DFT results

formula & symmetry & case & method & remark & result & expt. \\
\hline
Al2InP2Sb & I-4m2 & - & PBEsol & - & hole mass (harmonic mean over directions) 0.207 m_e; shear modulus (Hill average) 34.81 GPa; Young's modulus (Hill average) 89.07 GPa; elastic constant C11 121.8 GPa; elastic constant C12 28.96 GPa & - \\
ordered Sn0.375Si0.625 & P-43m & - & LAK & - & hole mass (harmonic mean over directions) 0.181 m_e & - \\
wurtzite zinc monoxide & - & ε_biax = +1.2% in the (0001) plane & WC & - & hole mass (harmonic mean over directions) 0.399 m_e; energy relative to the unstrained cell 2.001 meV/atom; mean in-plane stress, positive in tension 2.038 GPa & unstrained ZnO (wurtzite, P63mc): hole mass 0.59 m_e \\
NaCl-type sodium bromide & - & - & PBE & - & hole mass (harmonic mean over directions) 1.054 m_e; shear modulus (Hill average) 11.24 GPa; Young's modulus (Hill average) 28.27 GPa; elastic constant C11 38.52 GPa; elastic constant C12 9.89 GPa; elastic constant C44 9.56 GPa & shear modulus 11.6 GPa, Young's modulus 29 GPa, C11 40.2 GPa (single crystal, 298 K), C12 10.01 GPa (cubic, single crystal, 300 K), C44 10.17 GPa (single crystal, 240 K) \\
Cd2ZnSeTe2 & I-4m2 & - & PBE & - & hole mass (harmonic mean over directions) 0.144 m_e & - \\
ordered Mg0.75Zn0.25O & Pm-3m & ε_biax = -2% in the (001) plane & PBEsol+D3(BJ) & doubtful & hole mass (harmonic mean over directions) 0.748 m_e & - \\
ordered KI0.75Cl0.25 & Pm-3m & - & PBE+D3(BJ) & - & hole mass (harmonic mean over directions) 1.071 m_e & - \\
3C-SiC & F-43m & - & RPBE & - & hole mass (harmonic mean over directions) 0.487 m_e & hole mass 0.45 m_e (3C) \\
rock-salt strontium monotelluride & Fm-3m & ε_biax = -1.2% in the (110) plane & LDA & - & hole mass (harmonic mean over directions) 0.301 m_e; energy relative to the unstrained cell 2.490 meV/atom; mean in-plane stress, positive in tension -0.975 GPa & - \\
wurtzite zinc(II) sulfide & P6_3mc & - & PBEsol & - & hole mass (harmonic mean over directions) 0.426 m_e; shear modulus (Hill average) 33.88 GPa; Young's modulus (Hill average) 88.96 GPa; elastic constant C11 127.0 GPa; elastic constant C12 60.70 GPa & hole mass 0.49 m_e (in the basal plane, top), shear modulus 33.3 GPa (single crystal), Young's modulus 87.3 GPa (single crystal), C11 124 GPa (single crystal, ultrasonic), C12 59 GPa (single crystal, ultrasonic) \\
periclase (magnesium monoxide) & - & ε_biax = -2.4% in the (111) plane & LAK & - & hole mass (harmonic mean over directions) 0.917 m_e; energy relative to the unstrained cell 15.83 meV/atom; mean in-plane stress, positive in tension -11.44 GPa & - \\
InAlO3 & R3m & - & rev-vdW-DF2 & doubtful & hole mass (harmonic mean over directions) 1.531 m_e & - \\
Zn2HgS3 & P3m1 & - & LDA & - & hole mass (harmonic mean over directions) 0.260 m_e & - \\
vacancy-ordered double perovskite cesium hexachlorostannate(IV) & - & at 4.5 GPa & LDA & doubtful & hole mass (harmonic mean over directions) 1.068 m_e & - \\
ordered Ge0.25Si0.75 & P3m1 & uniaxial strain ∥ [0001]: -1.5% & GFN1-xTB (tight binding) & - & hole mass (harmonic mean over directions) 0.317 m_e; energy relative to the unstrained cell 2.349 meV/atom; uniaxial stress, positive in tension -2.232 GPa & - \\
ordered Sc0.5In0.5N & P4/mmm & at 12 GPa & PBEsol & doubtful & hole mass (harmonic mean over directions) 0.497 m_e & - \\
Ga3Sr3Si2GeH3 & R3 & - & LDA & doubtful: the gap is so narrow that the bands may be inverted & hole mass (harmonic mean over directions) 0.335 m_e & - \\
B3 beryllium monosulfide & - & - & WC & - & hole mass (harmonic mean over directions) 0.454 m_e & - \\
fluorite CdF2 & Fm-3m & at 5 GPa & WC & - & hole mass (harmonic mean over directions) 2.748 m_e & - \\
cubic tripotassium bismuthide & - & at 1.5 GPa & PBEsol & doubtful & hole mass (harmonic mean over directions) 0.268 m_e & - \\
ZnBeS2 & P-4m2 & - & PBEsol & - & hole mass (harmonic mean over directions) 0.429 m_e; shear modulus (Hill average) 46.61 GPa; Young's modulus (Hill average) 118.9 GPa; elastic constant C11 157.6 GPa; elastic constant C12 36.32 GPa & - \\
ringwoodite (dimagnesium silicate) & - & - & r2SCAN & doubtful & hole mass (harmonic mean over directions) 2.596 m_e & - \\
sodium indate & R-3m & -2.25% axial strain along [0001] at fixed cross-section & GLLB-SC & doubtful & hole mass (harmonic mean over directions) 1.788 m_e & - \\
Ga3AlP4 & R3m & - & LDA & - & hole mass (harmonic mean over directions) 0.233 m_e & - \\